Compound & Space group & Method & Result & measured \\
\hline
Al4 Be1 S7 & C2/m, no. 12 & r2SCAN & volume 17.7 Å³ per atom & - \\
Ge1 Se1 & C2/m, no. 12 & HSE06 & theoretical band gap 0.00 eV & Ge1 Se1 (Pnma): band gap 1.0 eV (single crystal, optical absorption) \\